DFT results

GGA-PBEsol gives ordered Cd0.5Zn0.5S0.5Se0.5 (Pmm2) (biaxially strained by +1.5% in the (100) plane) a volume of 23.9 Å³ per atom. GGA-PBE gives GaAl2P3 (Cmc21) (Cmc21 ordered phase, 56% dissimilar pairs) an energy of formation of -0.55 eV per atom. GGA-PBE predicts that Si15C (Amm2) has a density of 2.373 g/cm³, a mean distance to the nearest neighbour of 2.249 Å, a lattice constant a of 3.773 Å, a lattice constant b of 15.08 Å, a lattice constant c of 10.66 Å and a mean distance from the Si site to its first shell of neighbours of 2.328 Å. GFN1-xTB (tight binding) predicts that ordered Ge0.2Si0.8C (I-4m2) has a shear modulus (Hill average) of 131.7 GPa, a Young's modulus (Hill average) of 323.1 GPa, an elastic constant C11 of 396.5 GPa, an elastic constant C12 of 57.42 GPa and an elastic constant C13 of 136.0 GPa. GGA-PBE gives ordered In0.5Ga0.5N (P3m1) a bulk modulus of 139 GPa. optB86b-vdW predicts that In3Ga3WO12 (R3) has a hole mass (harmonic mean over directions) of 4.488 m_e. PBE+U gives LiCuVF6 (P321) a net moment of 0.11 μB per atom. PET-MAD-S 1.6+D3(BJ) (machine-learned potential) predicts that RbH8InN4 (P4/n) (biaxially strained by -1.5% in the (001) plane) has a volume of 11.0 Å³ per atom. HSE06@PBE predicts that Ca3SiSe (Imma) has a calculated band gap of 1.03 eV. HSE06@PBE predicts that ordered Sb2Se1.5Te1.5 (Pmn21) (+1% (010) biaxial strain, out-of-plane dimension fixed) has a calculated smallest direct gap of 0.793 eV. r²SCAN gives a sheet of NbMoS4 (-0.75% uniaxial strain in its plane, at right angles to a shortest lattice vector) a work function of 6.16 eV. In experiments on CsNiCl3 (P63/mmc), the ordered moment is 1.05 μB (for Ni, extrapolated to 0 K). LDA predicts that CsNiCl3 (P63/mmc) has a largest spin moment on one atom of 1.400 μB. MACE-MPA-0 (machine-learned potential) gives Ga7SbAs8 (Pm) a shear modulus (Hill average) of 20.62 GPa, a Young's modulus (Hill average) of 54.57 GPa, a Poisson's ratio (Hill average) of 0.323, a longitudinal speed of sound in a polycrystal of 3.929 km/s, a transverse speed of sound in a polycrystal of 2.009 km/s and an elastic Debye temperature of 230.5 K. PBE+D3(BJ) gives ScB5P6 (P-62m) (under 2 GPa pressure) a lattice constant a of 5.873 Å, a lattice constant c of 6.126 Å, a density of 2.585 g/cm³, a mean distance to the nearest neighbour of 1.920 Å and a mean distance from the Sc site to its 3 nearest neighbours of 2.342 Å. r2SCAN+D3(BJ) predicts that Bi4AsO4I (C2/m) has a calculated band gap of 0.55 eV. GGA-PBE predicts that ordered NiGe0.25Si0.75 (R3) has an energy of formation of -0.33 eV per atom. r²SCAN predicts that an isolated sheet of ScTeCl (uniaxially strained in-plane by +2.4%, normal to a shortest lattice vector) has an electron affinity of 4.88 eV. PBE+D3(BJ) gives K2CaH2Cl2 (P4/mmm) a density of 1.753 g/cm³, a mean distance to the nearest neighbour of 2.619 Å, a lattice constant a of 4.407 Å and a mean distance from the Cl site to its first shell of neighbours of 2.726 Å. GGA-PBEsol predicts that MnFeCo2 (P2/m) has an energy of formation of 0.10 eV per atom. GGA-PBEsol predicts that ordered AlP0.25As0.5Sb0.25 (Pm) (+1.6% [001] uniaxial strain) has a calculated band gap of 0.60 eV. LDA gives ordered In0.5Al0.5P0.5Sb0.5 (Pmm2) a calculated smallest direct gap of 0.314 eV. GGA-PBEsol gives MnFe2 (P-3m1) (biaxially strained by -4.5% in the (0001) plane) a density of states within about 0.2 eV of the Fermi level of 1.491 states/eV per atom and a mean Fermi velocity of 3.207 10⁵ m/s. GW (G0W0 from PBEsol) predicts that ordered In0.5Al1.5O3 (R3) (biaxially strained by +2% in the (0001) plane) has a calculated band gap of 5.43 eV. Measurements on Te (P3121) find a highest zone-centre phonon of 144 cm⁻¹ (crystalline tellurium (helical chains), Raman spectroscopy). SevenNet-l3i5+D3(BJ) (machine-learned potential) predicts that t-Te (remark: without LO-TO splitting) has a top optical phonon of 103 cm⁻¹. SevenNet-0 (machine-learned potential) gives ZrGe3O8 (Pm) a volume of 15.2 Å³ per atom. PET-MAD-S 1.6 (machine-learned potential) gives W3GeSi5 (Imm2) (+1.6% (001) biaxial strain, out-of-plane dimension fixed) an energy relative to the unstrained cell of 9.712 meV/atom and a mean in-plane stress, positive in tension of 6.854 GPa. Measurements on unstrained AgCl (Fm-3m) find a volume of 21.33 Å³/atom (diffraction). PET-OMat-S (machine-learned potential) gives B1 AgCl (biaxially strained by -1% in the (001) plane) a volume of 21.9 Å³ per atom. vdW-DF2 gives CaLa2S4 (I-42d) (biaxially strained by +2% in the (001) plane) a mean electron mass of 0.66 electron masses. GGA-PBEsol gives Fe2Ge3Si (Fmm2) a net moment of 0.00 μB per atom. SevenNet-0 (machine-learned potential) gives Ga3N2P (Imm2) a volume of 14.8 Å³ per atom. PET-MAD-S 1.6+D3(BJ) (machine-learned potential) gives ordered WSe1.25Te0.75 (P3m1) a volume of 22.4 Å³ per atom. GGA-PBE predicts that ordered Ge0.625Si0.375 (Cm) (-1% [010] uniaxial strain) has a lattice constant a of 14.85 Å, a lattice constant b of 3.937 Å, a lattice constant c of 6.902 Å, a density of 4.158 g/cm³, a mean distance to the nearest neighbour of 2.415 Å and a shortest distance from Si to its first shell of neighbours of 2.387 Å.